DFT-LDA gives alpha-quartz silicon(IV) oxide ((0001)-plane biaxial strain: -1.5%) a computed Eg (direct) of 5.947 eV. Experiment gives unstrained SiO2 (P42/mnm) an optical gap of 8.75 eV (single crystal, 290 K, optical absorption threshold).
PW91 predicts that TiC2O6 [C222, #21] has a computed Eg (direct) of 2.770 eV.